Pd2Al (space group Pnma) by DFT (PBE) → cell parameter a 5.480 angstrom, b-axis lattice constant 4.096 angstrom, c 7.868 angstrom
matlockite-type barium fluoride chloride by revPBE → cell parameter a 4.497 angstrom, c 7.453 angstrom [experiment: a = 4.391 Å (PbFCl type)]
hcp holmium by BEEF-vdW → cell parameter a 3.592 angstrom, c 5.587 angstrom [experiment: a = 3.578, c = 5.618 Å (hcp, 297 K)]
trigonal Te (space group P3121) by PBE+D3 → cell parameter a 4.312 angstrom, c 5.971 angstrom [experiment: a = 4.45 Å (hex)]
1T-platinum disulphide (space group P-3m1) by BLYP (remark: it relaxed far from the starting structure) → cell parameter a 3.640 angstrom, c 10.789 angstrom [experiment: a = 3.54, c = 5.02 Å (CdI2 type (C6))]
monoclinic Berthollet's salt (space group P2₁/m) by optB86b-vdW → cell parameter a 4.658 angstrom, b-axis lattice constant 5.565 angstrom, c 6.874 angstrom, crystallographic angle β 108.18 deg [experiment: a = 4.657, b = 5.591, c = 7.099 Å (single crystal, single-crystal X-ray diffraction, on the paper's own axes)]
MoPt2-type VPt₂ by SCAN → cell parameter a 2.699 angstrom, b-axis lattice constant 3.808 angstrom, c 8.295 angstrom [experiment: a = 2.724 Å (X-ray powder diffraction, on the paper's own axes)]
orthorhombic rubidium tetrachlorocuprate(II) (Rb₂CuCl₄) (space group Cmce) by DFT (r2SCAN) → cell parameter a 15.664 angstrom, b-axis lattice constant 7.146 angstrom, c 7.149 angstrom [experiment: a = 15.534, b = 7.197, c = 7.187 Å (diffraction, on the paper's own axes)]
orthorhombic potassium monoferrite (KFeO₂) (space group Pbca) by vdW-DF3-opt2 → cell parameter a 5.519 angstrom, b-axis lattice constant 11.099 angstrom, c 15.846 angstrom [experiment: a = 5.6, b = 11.26, c = 15.941 Å (320 K, neutron powder diffraction, on the paper's own axes)]
tetragonal TiAu₂ (space group I4/mmm) by DFT (r2SCAN) → cell parameter a 3.441 angstrom, c 8.604 angstrom [experiment: a = 3.419, c = 8.514 Å (C11b)]
tetragonal AISe by hybrid DFT (HSE06) → cell parameter a 6.164 angstrom, c 11.894 angstrom [experiment: a = 6.102, c = 11.69 Å (chalcopyrite, 298 K)]
Ruddlesden-Popper Sr2TiO4 (space group I4/mmm) by vdW-DF-cx → cell parameter a 3.877 angstrom, c 12.544 angstrom [experiment: a = 3.885, c = 12.59 Å (powder diffraction)]
rhombohedral SbI3 (space group R-3) by rVV10 → cell parameter a 7.509 angstrom, c 20.536 angstrom [experiment: a = 7.5, c = 20.93 Å (DO5)]
tetragonal dicobalt boride (Co₂B) (space group I4/mcm) by r2SCAN-L → cell parameter a 4.939 angstrom, c 4.282 angstrom [experiment: a = 5.016, c = 4.221 Å (C16 type)]
P2Se5 (space group P21/c) by vdW-DF-cx → cell parameter a 6.877 angstrom, b-axis lattice constant 19.879 angstrom, c 5.531 angstrom, crystallographic angle β 113.15 deg
D022 niobium trialuminide by r2SCAN+rVV10 → cell parameter a 3.829 angstrom, c 8.564 angstrom [experiment: a = 3.845, c = 8.601 Å (diffraction)]
orthorhombic aluminium tungstate (Al₂W₃O₁₂) (space group Pbcn) by BLYP → cell parameter a 12.972 angstrom, b-axis lattice constant 9.247 angstrom, c 9.320 angstrom
γ-CsPbI3 (space group Pnma) by HSE06+D3 → cell parameter a 8.973 angstrom, b-axis lattice constant 12.351 angstrom, c 8.140 angstrom [experiment: a = 8.864, b = 12.484, c = 8.578 Å (295 K, diffraction, on the paper's own axes)]
MgFe2O4 (space group Imma) by r2SCAN+D4 → cell parameter a 5.878 angstrom, b-axis lattice constant 5.911 angstrom, c 8.308 angstrom
C15 ZrCr₂ by vdW-DF3-opt2 → cell parameter a 7.082 angstrom [experiment: a = 7.207 Å (C15 Cu2Mg type, high-temperature phase)]
monoclinic Bi₇O₅F₁₁ (space group C2) by r2SCAN+rVV10 → cell parameter a 13.468 angstrom, b-axis lattice constant 5.470 angstrom, c 9.134 angstrom, crystallographic angle β 95.67 deg [experiment: a = 13.524, b = 5.529, c = 9.189 Å (293 K, powder X-ray diffraction, on the paper's own axes)]
monoclinic Na₂In₂SiS₆ (space group Cc) by r2SCAN+D3 → cell parameter a 12.014 angstrom, b-axis lattice constant 7.736 angstrom, c 12.205 angstrom, crystallographic angle β 108.67 deg
rhombohedral rubidium chlorate (RbClO₃) (space group R3m) by optB86b-vdW → cell parameter a 6.047 angstrom, c 8.079 angstrom [experiment: a = 6.092, c = 8.129 Å (KBrO3 type)]
orthorhombic CsBi₃Se₅ (space group Pnma) by hybrid DFT (HSE06) → cell parameter a 23.117 angstrom, b-axis lattice constant 4.176 angstrom, c 12.449 angstrom [experiment: a = 22.74, b = 4.171, c = 12.472 Å (293 K, diffraction, on the paper's own axes)]